DFT results

Task: estimate the EAM (force field) result for the (010) surface of CoNiCu in Imm2 (9.0 Å film).
Answer: surface energy 1.82 J/m²

Task: estimate the PET-OMat-S (machine-learned potential) result for Na4Au2SbAs in Amm2.
Answer: volume 25.0 Å³ per atom

Q: What does WC give for BaSrCl₄ (barium strontium chloride) in P4/mmm, no. 123 (remark: doubtful: it includes the strain energy of another functional's geometry)?
A: The energy of mixing from SrCl2 and BaCl2 in the Fm-3m structure is 7.753 meV/atom.

Task: estimate the DFT (PBEsol) result for a (010)-oriented surface of ZrTiO₄ (zirconium titanium oxide) in P2₁/m, no. 11 (5.4 Å thick).
Answer: electron affinity 3.93 eV

Q: What does r2SCAN meta-GGA give for a neutral Ru-on-Ir antisite (next to 7 Al and 1 Ru) in MoRu2Ir2Al4 in P3m1 (36-atom cell, from the pure elements)?
A: The formation energy is 1.34 eV.

Task: estimate the PET-MAD-S 1.6 (machine-learned potential) result for a neutral Al vacancy (site 2 of 2) in GaAl2Sb3 in P3m1 (24-atom cell, from the pure elements).
Answer: formation energy 2.72 eV

Q: What does DFT (PBEsol) give for the (110) surface of TaRu2Al in P4/mmm (6.5 Å film)?
A: The density of states within about 0.2 eV of the Fermi level is 0.753 states/eV per atom.

Task: estimate the r2SCAN+SOC result for Mg2Zn2S3Se in P3m1 (remark: doubtful: it includes the strain energy of another functional's geometry).
Answer: formation energy -1.28 eV per atom

Q: What does DFT (PBE) give for a (101̄0)-oriented surface of TaNbC₂ (tantalum niobium carbide) in P3̄m1, no. 164 (8.1 Å thick) (remark: doubtful: it includes the strain energy of another functional's geometry)?
A: The surface energy is 2.04 J/m².

Task: estimate the r2SCAN+D3(BJ) result for the In₃P₂As(112̄0) surface in P3m1, no. 156 (4.3 Å thick).
Answer: theoretical smallest direct gap 2.105 eV

Task: estimate the r2SCAN meta-GGA result for the Ti_Nb defect in Tl₃NbSe₄ (thallium niobium selenide) in I4̄3m, no. 217 (1 out of 4) (remark: doubtful: it includes the strain energy of another functional's geometry).
Answer: substitution energy 0.45 eV

Task: estimate the DFT-LDA result for a (100)-oriented surface of low cristobalite (SiO₂) (5.0 Å thick).
Answer: electron affinity 2.49 eV
Experiment gives SiO2 (phase not stated) an electron affinity of 0.9 eV.

Task: estimate the DFT (PBEsol) result for the Ti_Ta defect (12-fold site) in Ta₃B₄ (tantalum boride) in Immm, no. 71 (1 out of 15).
Answer: density of states within about 0.4 eV of the Fermi level 0.258 states/eV per atom

Task: estimate the r2SCAN meta-GGA result for RuIrO₄ (ruthenium iridium oxide) in Cmmm, no. 65.
Answer: lattice constant a 6.346 Å, lattice constant b 6.362 Å and lattice constant c 3.148 Å

Task: estimate the DFT (PBE) result for the intermetallic NbRu₂Al(110) surface in P4/mmm, no. 123 (6.5 Å thick).
Answer: density of states within about 0.2 eV of the Fermi level 0.742 states/eV per atom

Q: What does DFT-LDA give for a (111)-oriented surface of cuprite (Cu₂O) (9.7 Å thick)?
A: The electron affinity is 4.62 eV.
Experimentally, Cu2O (cuprite, Pn-3m) has an electron affinity of 3.2 eV.

Task: estimate the DFT-LDA result for a 2D sheet of WSeTe in P6₃mc, no. 186 (1-layer).
Answer: theoretical band gap 1.29 eV

Task: estimate the DFT (PBE) result for a (112̄0)-oriented surface of GaAlSb₂ (gallium aluminum antimonide) in R3m, no. 160 (8.8 Å thick).
Answer: surface energy 0.49 J/m²

Q: What does DFT (PBEsol) give for the (11-20) surface of Ge5SSe2Te2 in R3m (8.0 Å film)?
A: The surface energy is 0.30 J/m².

Q: What does DFT-LDA give for a 2D sheet of SbNbSe₄ in P2/m, no. 10 (3-layer-thick film)?
A: The density of states within about 0.2 eV of the Fermi level is 0.194 states/eV per atom.

Task: estimate the PBE+D3(BJ) result for a 2D sheet of W₄SeTe₇ in Pm, no. 6 (2-layer-thick film).
Answer: work function 4.31 eV

Q: What does WC give for a (110)-oriented film of LiSi₂N₃ (slab thickness of about 9 Å, surface indexed in the ordered cell)?
A: The theoretical smallest direct gap is 3.826 eV.

Task: estimate the PET-OMat-S (machine-learned potential) result for the Cl_Se defect (6-fold site) in Bi₂Se (bismuth selenide) in P3̄m1, no. 164 (1 out of 12).
Answer: substitution energy -1.14 eV

Task: estimate the PET-OMAD-S (machine-learned potential) result for the C_P defect in MoP (molybdenum phosphide) in P3m1, no. 156 (1 out of 18).
Answer: substitution energy 2.22 eV